tetragonal Na₃Mg₂F₇ (space group I4/mmm, No. 139) / r²SCAN+rVV10 / formation energy: -3.40 eV/atom
orthorhombic Sn₁₁MoO₂₄ (space group Pmmm, No. 47) / r2SCAN / formation energy: -1.87 eV/atom
Ba3OTe2 (space group Pnma) / r²SCAN+rVV10 / formation energy: -2.34 eV/atom
hexagonal CsIr₂In₉ (space group P6/mmm, No. 191) / r²SCAN+rVV10 / formation energy: -0.31 eV/atom
tetragonal Pu₅Ir₃ (space group I4/mcm, No. 140) / r2SCAN / formation energy: -0.64 eV/atom
rhombohedral Tb₂Co₂Ni₁₅ (space group R-3m, No. 166) / r2SCAN / formation energy: -0.17 eV/atom
monoclinic Ag₂HgGeSe₂S₂ (space group C2, No. 5) / HSE06+D3 / formation energy: -0.26 eV/atom
tetragonal strontium tungstate (space group P4/nbm, No. 125) / r²SCAN+rVV10 / formation energy: -2.88 eV/atom [lab value: SrWO4 (I41/a): formation enthalpy -1639 kJ/mol (298 K, Barin's thermochemical tables)]
orthorhombic ordered HgTe₀.₂₅Se₀.₇₅ (space group Pmm2, No. 25) / r²SCAN+rVV10 / formation energy: -0.21 eV/atom
cubic ordered Mg₀.₂₅Cd₀.₇₅S (space group P-43m, No. 215) / r²SCAN+rVV10 / formation energy: -1.00 eV/atom
rhombohedral NaCu₄Sb₂ (space group R-3m, No. 166) / r2SCAN / formation energy: -0.12 eV/atom
Sc2CSe (space group P63/mmc) / HSE06 / formation energy: -1.35 eV/atom
rhombohedral cesium hexafluoroantimonate (space group R-3, No. 148) / r²SCAN+rVV10 / formation energy: -2.84 eV/atom
triclinic AuSeO₃ (space group P-1, No. 2) / r²SCAN+D4 / formation energy: -0.50 eV/atom
triclinic barium pyrovanadate (space group P-1, No. 2) / HSE06 / formation energy: -2.91 eV/atom
trigonal BiAlTeO₆ (space group P312, No. 149) / PBEsol / formation energy: -1.75 eV/atom
tetragonal Cu₃₀Si₂H (space group P4/mmm, No. 123), non-spin-polarized / r2SCAN / formation energy: 0.00 eV/atom
monoclinic ordered HfSe₁.₅S₁.₅ (space group Pm, No. 6) / r²SCAN+D4 / formation energy: -1.25 eV/atom
SrPd2Tl2 (space group Pnma) / r2SCAN / formation energy: -0.46 eV/atom
tetragonal LiAg₇Ta₄Nb₄O₂₄ (space group I4mm, No. 107) / HSE06 / formation energy: -2.08 eV/atom
fergusonite yttrium tantalate (space group C2/c, No. 15) / r2SCAN / formation energy: -3.56 eV/atom [lab value: formation enthalpy -2067 kJ/mol (powder, 298 K, oxide melt solution calorimetry)]
monoclinic SrBe(PO₄)F (space group Cc, No. 9) / r²SCAN+rVV10 / formation energy: -3.19 eV/atom
rhombohedral Y₄Cd₃In (space group R-3m, No. 166) / r²SCAN+rVV10 / formation energy: -0.47 eV/atom
monoclinic ordered ZnGeAs₀.₅P₁.₅ (space group C2, No. 5) / r²SCANh / formation energy: -0.28 eV/atom